With HSE06@PBE, we obtain for AlInN2 in P-4m2 a calculated VBM–CBM gap of 2.22 eV. Measurements on Al0.5In0.5N (alloy, wurtzite, P63mc) find an optical gap of 2.56 eV (film, sputtered on sapphire, degenerate n-type 10^20-10^21 cm-3, Burstein-Moss shifted).

Calculations on O4TiZr in P4/nbm with PBEsol yield a mean atomic volume of 10.4 Å^3/atom.

Calculations on AlCNb2 in R-3m with PBE yield an electronic DOS in a window of about ±0.4 eV centered on the Fermi energy of 0.553 states/eV per atom.

Calculations on the epsilon-FeSi (001) surface (6.6-Å-thick slab) with LAK (remark: doubtful: it includes the strain energy of another functional's geometry) yield a surface energy σ of 2.62 J m-2.

With HSE06@PBE, we obtain for the (11-20) surface of wurtzite AlN in P63mc (6.2 Å film) a conduction band minimum below the vacuum level of 2.69 eV. In the lab, AlN (P63mc) shows an electron affinity of 1.9 eV.

Calculations on normal spinel Mg2O4Sn with LDA yield a formation energy per atom of -2.43 eV per atom.

With PBEsol, we obtain for PbS4Sn3 in Pm-3m a Voigt–Reuss–Hill shear modulus of 32.41 GPa, a Hill-averaged Young's modulus of 82.99 GPa, a Hill-averaged Poisson ratio of 0.280, an isotropic aggregate V_P of 4.217 km s⁻¹, a shear sound speed (polycrystalline) of 2.330 km s⁻¹ and a Debye temperature (elastic) of 267.8 K.

Calculations on a freestanding sheet of Cl3Sc in R-3 (3L) with r2SCAN+D3(BJ) yield a cleavage energy of 0.19 J m-2.

Calculations on Al3GaO6 in R3 with PBEsol yield a D_calc of 4.635 g/cm3, a mean nearest-neighbour distance of 1.873 Å, a unit-cell edge length a of 4.831 Å, a cell parameter along the c axis of 13.12 Å, an average nearest-neighbor distance around Al (CN = 6) of 1.921 Å and an average nearest-neighbor distance around Ga (CN = 6) of 2.000 Å.

Calculations on Al2SeTe in R3m with PBE+D3(BJ) yield a mean atomic volume of 27.4 Å^3/atom.

Calculations on AlCdGaS4 in I-4 with LAK (remark: doubtful: it includes the strain energy of another functional's geometry) yield an alloy formation enthalpy from the I-4 parent compounds CdGa2S4 and CdAl2S4 of 0.879 meV atom⁻¹.

With r2SCAN, we obtain for Pt3S2Se3Te in R3 a calculated VBM–CBM gap of 0.00 eV.

Calculations on AlAs6Ga3In2 in Cm with PBEsol yield a unit-cell edge length a of 13.62 Å, a b of 4.101 Å, a cell parameter along the c axis of 11.62 Å, a D_calc of 5.179 g/cm3, a mean nearest-neighbour distance of 2.476 Å and a lattice angle β of the conventional cell of 115.3 °.

With LDA, we obtain for the (001) surface of rock-salt ZrN in Fm-3m (13.8 Å film) (remark: doubtful: it includes the strain energy of another functional's geometry) a surface energy σ of 1.79 J m-2.

With PBEsol0, we obtain for AlAsGaSb in P3m1 a calculated VBM–CBM gap of 1.62 eV.

With PBEsol, we obtain for AlSn3Zr5 in P63/mcm a mean atomic volume of 20.8 Å^3/atom. When it is measured, the volume is 21.16 Å³/atom (diffraction).

With PBE, we obtain for the O4SiSn (110) surface in I41/amd (7.0-Å-thick slab) a mean nearest-neighbour distance of 1.748 Å, a distance between the top and bottom atomic planes of the slab of 6.631 Å and a shortest interatomic distance of 1.652 Å.

Calculations on the S2ScTl (11-20) surface in P63/mmc (7.6-Å-thick slab) with PBE yield a mean nearest-neighbour distance of 2.615 Å, a distance between the top and bottom atomic planes of the slab of 6.699 Å and a shortest interatomic distance of 2.421 Å.

With LDA (VWN), we obtain for a (0001) thin film of Ir2Ni (t_film ≈ 13 Å, surface ∥ parent {111}_cubic, outermost Ir → Pd) a net magnetization of 0.14 μ_B/atom.

Calculations on the HfPdSi (010) surface in Pnma (3.9-Å-thick slab) with HSE06 yield a calculated VBM–CBM gap of 0.00 eV.

Calculations on a freestanding sheet of MgO2Pb in P4mm (2L) with rev-vdW-DF2 yield a cleavage energy of 0.19 J m-2.

With PBEsol, we obtain for the AlTi (001) surface in C2/m (8.6-Å-thick slab) a mean nearest-neighbour distance of 2.722 Å, a distance between the top and bottom atomic planes of the slab of 6.606 Å and a shortest interatomic distance of 2.710 Å.

Calculations on the (110) surface of orthorhombic tridymite (SiO2) in C2221 (4.4 Å film) with SCAN yield an IP of 8.78 eV. In experiments on SiO2 (amorphous), the ionisation energy is 9.4 eV.

Calculations on gallium at the silicon position in C40 Si2Ta in P6222 (5.56% Ga substitution) with r2SCAN yield an electronic DOS in a window of about ±0.4 eV centered on the Fermi energy of 0.276 states/eV per atom.

With rSCAN, we obtain for neutral antisite gallium on the aluminum sublattice (site 5 of 5) in Al5As8Ga3 in P3m1 (48 atoms per supercell, pure elements as reference) (remark: doubtful: it includes the strain energy of another functional's geometry) an E_f of 0.39 eV.

With PBE, we obtain for Co2Ga2Mn3N2Zn in Fmmm (remark: doubtful) a mean atomic volume of 11.4 Å^3/atom.

With PBE, we obtain for the GeSi2Sn (11-20) surface in R3m (6.2 Å thick hydrogen-passivated film) a surface energy γ relative to the bulk crystal and gas-phase H2 of 0.133 J m-2.

With PBEsol, we obtain for CO4Si in C2221 a unit-cell edge length a of 6.256 Å, a b of 6.260 Å and a cell parameter along the c axis of 6.225 Å.

With PBE, we obtain for a freestanding sheet of HfSe2Te2Zr in Pm (thickness 1 layer) an electronic DOS in a window of about ±0.2 eV centered on the Fermi energy of 0.195 states/eV per atom.

Calculations on As8Ni3Pt in R-3 with PET-OMat-S (machine-learned potential) yield a mean atomic volume of 16.8 Å^3/atom.

Calculations on the (010) surface of LaAu in Cmcm (11.4 Å film) with PBEsol yield an electronic DOS in a window of about ±0.2 eV centered on the Fermi energy of 1.020 states/eV per atom.

Calculations on the GeSn (11-20) surface in P63/mmc (6.2-Å-thick slab) with LDA yield an electronic DOS in a window of about ±0.2 eV centered on the Fermi energy of 0.651 states/eV per atom.